Within r²SCAN, the Rb-Bi compound Rb3Bi2 (space group C2/c) (remark: doubtful: it includes the strain energy of another functional's geometry) is found to have a ΔH_f of -0.5 eV per atom.
Sc2O3 (space group R-3c) (at 6 GPa) was studied in rigid-ion Morse (force field), where its average volume per atom equals 11 Å^3/atom. In experiments on Sc2O3 (Ia-3) at ambient pressure, the volume is 11.89 Å³/atom (296 K, diffraction).
yttrium iron silicide (YFeSi) (space group P4/nmm) was studied in GGA-PBEsol, where its average volume per atom equals 17 Å^3/atom.
Within GGA-PBE, TiNbGe2Si2 (space group C2) is found to have a minimum first-shell distance around Ge of 2.597 angstrom and a maximum distance from Ge to its first-shell neighbors of 3.356 angstrom.
Within PET-OMat-S (machine-learned potential), SbTe4 (space group P4/mcc) (-0.75% biaxial strain in the (001) plane) is found to have an average volume per atom of 34 Å^3/atom.
BaH2GeO4 (space group I-42d) (external pressure of 6 GPa) was studied in HSE06@PBE, where its calculated smallest valence-to-conduction band gap at the same k-point equals 6.546 eV.
Within GGA-PBE, orthorhombic Mo2C ((001)-plane biaxial strain: +2%) is found to have an a-axis lattice constant of 4.834 angstrom, a lattice parameter b of 6.183 angstrom, a c-axis length of 5.136 angstrom, a ρ of 8.824 g/cm^3, a mean nearest-neighbour distance of 2.092 angstrom and a minimum first-shell distance around Mo of 2.092 angstrom. Experimentally, Mo2C (Pbcn) has a = 4.737, b = 6.032, c = 5.202 Å (powder XRD, on the paper's own axes). Experimentally, unstrained Mo2C (β, orthorhombic, Pbcn) has a density of 9.18 g/cm³.
Within PET-OMat-S (machine-learned potential), hafnium zirconium oxide (HfZr3O8) (space group P-4m2) ((001)-plane biaxial strain: +3%) is found to have an average volume per atom of 12 Å^3/atom.
Within LDA, Pb4Se3Te (space group Imm2) is found to have a ρ of 7.050 g/cm^3, a mean nearest-neighbour distance of 2.933 angstrom, an a-axis lattice constant of 4.754 angstrom, a lattice parameter b of 12.33 angstrom, a c-axis length of 9.592 angstrom and a mean bond length between the Pb site and its 4 nearest neighbours of 2.997 angstrom.
Within rev-vdW-DF2, tetragonal TiH2 (remark: doubtful) is found to have a mean carrier speed at the Fermi energy of 2.341 10⁵ m/s.
potassium zinc phosphide (K4ZnP2) (space group R-3m) ((0001)-plane biaxial strain: +1%) was studied in CHGNet 0.3.0 (machine-learned potential), where its average volume per atom equals 34 Å^3/atom. In the lab, unstrained K4ZnP2 (R-3m) shows a volume of 34.53 Å³/atom (diffraction).
Within LDA, antifluorite K2Te (shear strain of +2.25% between the [001] and [110] directions) is found to have an electron effective mass of 0.28 m0.
AuCu5Sn6 (space group P-3m1) (at 8 GPa) was studied in GGA-PBEsol, where its average volume per atom equals 18 Å^3/atom.
Within EAM (force field), the Co-Fe compound CoFe (space group Cmmm) is found to have a bulk modulus K of 188 GPa. Experiment gives CoFe (Pm-3m) a bulk modulus of 188 GPa (300 K).
Within r²SCAN, barium titanium molybdenum oxide (Ba2TiMoO6) (space group I4/mmm) (constrained to the Sr2TiMoO6 lattice) is found to have a calculated energy gap of 0.0 eV.
Within r²SCAN, calcium zirconium tin oxide (Ca3Zr2SnO9) (space group P4/mmm) (external pressure of 3 GPa) is found to have a calculated smallest valence-to-conduction band gap at the same k-point of 4.277 eV.
magnetite (Fe3O4) (space group Fd-3m) ((001)-plane biaxial strain: -1.2%) was studied in GGA-PBE (remark: not the ground state), where its spin polarisation in the vicinity of the Fermi level equals -29.18 %, its maximum local spin moment equals 3.842 Bohr magnetons and its mean in-plane normal stress in the tension-positive convention equals -1.319 GPa. Measurements on unstrained Fe3O4 (Fd-3m) find an ordered moment of 3.82 μB (for Fe, A site, polarized neutron diffraction).
Within WC, half-Heusler TaFeSb (space group F-43m) is found to have a bulk modulus K of 195 GPa.
nickel vanadium sulfide (NiV2S4) (space group C2/m) (shear strain of +1.12% between the [100] and [010] directions) was studied in optB88-vdW, where its D(E) averaged from about 0.2 eV below to about 0.2 eV above E_F equals 0.758 states/eV per atom, its strain energy equals 0.258 meV per atom and its shearing stress equals 0.486 GPa.
strontium magnesium platinum oxide (Sr3MgPtO6) (space group R-3c) (uniaxially strained by -2.4% along [1-100], zero transverse strain) was studied in PET-OMat-S (machine-learned potential), where its strain energy equals 4.841 meV per atom and its uniaxial stress (+ tensile, − compressive) equals -4.781 GPa.
Within LDA, FeNiGe (space group P63/mmc) (+2.4% biaxial strain in the (11-20) plane, other dimensions held) is found to have a D(E) averaged from about 0.2 eV below to about 0.2 eV above E_F of 1.165 states/eV per atom, a spin polarisation in the vicinity of the Fermi level of -50.41 % and a maximum local spin moment of 1.802 Bohr magnetons.
Within r²SCAN, the Sr-Ti-Ni-Zn compound SrTiNi2Zn (space group Amm2) ((001)-plane biaxial strain: +2%) is found to have a D(E) averaged from about 0.2 eV below to about 0.2 eV above E_F of 0.836 states/eV per atom, a strain energy of 2.890 meV per atom and a mean in-plane normal stress in the tension-positive convention of 1.297 GPa.
calcium magnesium chloride (CaMgCl4) (space group P4/mmm) was studied in PET-MAD-S 1.6 (machine-learned potential), where its ΔH_f equals -2.2 eV per atom.
CuAu-ordered AlGaAs2 ((110)-plane biaxial strain: -3%) was studied in SevenNet-0+D3(BJ) (machine-learned potential), where its strain energy equals 11.88 meV per atom and its mean in-plane normal stress in the tension-positive convention equals -2.769 GPa.